Calculated properties

When undoped CdSe (phase not stated) is measured, the band gap is 1.74 eV (bulk, direct). At the DFT (PBE) level, a neutral selenium vacancy in CdSe (cadmium selenide) in Cmc2$_{1}$, orthorhombic (biaxial ε$_{∥}$ = -0.8% on (11$\bar{2}$0), 32 atoms/cell) shows a calculated widest gap near the Fermi level of 1.532 eV and a calculated gap between filled and empty levels of 1.532 eV.
As measured, Ta3N5 (orthorhombic, Cmcm) has an ionisation energy of 6.2 eV (nanostructure, UPS). At the DFT (PBEsol) level, the anosovite-type tantalum(V) nitride(001) surface (t$_{film}$ = 10.2 Å) shows an ionization energy of 4.77 eV.
According to WC, O substituting for As (site 4 of 4) in Ga5AlAs6 in R3 (1 in 12) (remark: doubtful: the moment doesn't fit the electron count, so bands are partly filled on this k-mesh) has a net spin moment of the cell of 0.817 μB and a largest spin moment on one atom of 0.277 μB.
According to DFT (r2SCAN), a neutral Si-on-Ge antisite in GeSi3C3Sn in Cm (32-atom cell) has a density of states within about 0.4 eV of the Fermi level of 0.066 states/eV per atom.
According to DFT (r2SCAN), CoPtNi$_{2}$Si$_{4}$ in Pm, monoclinic has a lattice constant a of 5.187 Å, a lattice constant b of 3.365 Å, a lattice constant c of 5.780 Å, a density of 7.961 g/cm³, a mean distance to the nearest neighbour of 2.294 Å and a mean distance from Co to its 10 nearest neighbours of 2.492 Å.
According to DFT (PBE), a neutral Zn-on-Cd antisite in CdZn3S4 in P-43m (32-atom cell, from the pure elements) has a defect formation energy of -0.43 eV.
At the DFT (PBE) level, the (11-20) surface of Li2TaNbO6 in R-3 (5.2 Å film) shows a mean distance to the nearest neighbour of 1.883 Å, a distance between the film's outermost nuclei of 4.782 Å and a shortest distance between two atoms of 1.782 Å.
At the hybrid DFT (HSE06) level, a (110)-oriented film of MgO (magnesium oxide) (thickness ≈ 10 Å) shows an electron affinity of 2.31 eV.
According to DFT (PBE), CoNiAl$_{5}$ in Cm, monoclinic has a density of states within about 0.2 eV of the Fermi level of 0.519 states/eV per atom.
According to DFT (PBE), an indium dopant on an aluminum site in MgAl$_{2}$ in I4$_{1}$/amd, tetragonal (biaxial ε$_{∥}$ = +1.5% on (001), doping level 1/16) has a density of states within about 0.4 eV of the Fermi level of 0.390 states/eV per atom.
According to DFT (r2SCAN), ordered GeS$_{0.25}$Se$_{0.25}$Te$_{0.5}$ in Pm, monoclinic has a calculated band gap of 0.23 eV.
At the DFT-LDA level, NbVO4 in F222 shows a volume of 11.6 Å³/atom.